zinc-blende AlP (F-43m) / GW (G0W0 from PBE) / calculated electronic band gap: 2.4 eV [lab value: band gap 2.5 eV (0 K)]
Ti-Ir-Co-Al compound Ti$_2$IrCo$_2$Al (No. 38), +1.5% biaxial strain in the (100) plane / PBEsol / average volume per atom: 13 Å3/atom
Hf3TiC4 (Pm-3m) / MACE-MPA-0 (machine-learned potential) (remark: without LO-TO splitting) / highest optical phonon frequency at Γ: 606 1/cm
CsPbI3 (Amm2) / SevenNet-0 (machine-learned potential) / average volume per atom: 51 Å3/atom [lab value: CsPbI3 (Pnma): volume 44.39 Å³/atom (293 K, diffraction)]
TlRbH$_2$ (thallium rubidium hydride) (No. 123) / HSE06 / calculated electronic band gap: 0.5 eV
wurtzite GaP (P63mc), -1% biaxial strain in the (0001) plane / GFN1-xTB (tight binding) / energy difference ΔE with respect to the unstrained lattice: 2.306 meV per atom / average in-plane normal stress (+ tensile, − compressive): -1.657 GPa
Pb$_3$ZrTi$_2$O$_9$ (lead zirconium titanium oxide) (No. 65) / PBEsol / lattice parameter a: 5.651 Å / lattice parameter b: 16.94 Å / c: 4.019 Å / volumetric mass density: 8.221 g cm⁻³ / average nearest-neighbor distance: 2.088 Å
LiAlCl$_2$Br$_2$ (No. 8) / PET-OMAD-S+D3(BJ) (machine-learned potential) / G$_{Hill}$: 14.60 GPa / Hill-averaged Young's modulus: 36.21 GPa
Y$_3$NbO$_7$ (yttrium niobium oxide) (No. 65), at 10 GPa / GLLB-SC / hole conductivity effective mass (directional harmonic mean): 1.586 m₀
LiFe$_2$ZnAs$_2$ (lithium iron zinc arsenide) (No. 51), -1% biaxial strain in the (001) plane / PBEsol / density of states within about 0.4 eV of the Fermi energy: 0.621 states/eV per atom / energy difference ΔE with respect to the unstrained lattice: 1.960 meV per atom / average in-plane normal stress (+ tensile, − compressive): -1.941 GPa
Fe$_3$NiB$_4$ (iron nickel boride) (No. 44), +2.4% biaxial strain in the (010) plane / PBE / calculated electronic band gap: 0.0 eV
Ge$_3$C$_5$ (No. 215) / GFN1-xTB (tight binding) / calculated minimum direct band gap: 2.457 eV